formula; symmetry; system; functional; remark; result; measured
monoclinic ordered Sc0.5Al0.5N; C2/m, No. 12; -; DFT (PBEsol); doubtful: the cell and its end members may not have kept one structure; formation energy referenced to the P63mc phases of AlN and ScN 119.7 meV/atom; -
orthorhombic WGeSi; Fdd2, No. 43; -; DFT (r2SCAN); -; "volumetric mass density 11.08 g/cm^3; mean nearest-neighbor separation 2.624 Å; lattice constant a 4.662 Å; b lattice parameter 9.046 Å; unit-cell parameter c 8.088 Å; mean distance d_avg of the 10 nearest atoms from the W site 2.671 Å"; -
blue gold (AuIn2); -; pressure: 4 GPa; DFT (r2SCAN); -; "density of states N(E) averaged over approximately EF ± 0.2 eV 0.304 states/eV per atom; mean Fermi speed 12.58 10⁵ m/s; Drude plasma energy ħω_p averaged over directions 7.784 eV; ⟨ρλ⟩ (orientational average) 11.08 10⁻¹⁶ Ω m²"; -
rhombohedral elemental antimony; R-3m, No. 166; ε_[1-100] = +1%, uniaxial; DFT (PBEsol); -; volume 30 Å³/atom; unstrained Sb (R-3m): volume = 29.99 Å³/atom (78 K, diffraction)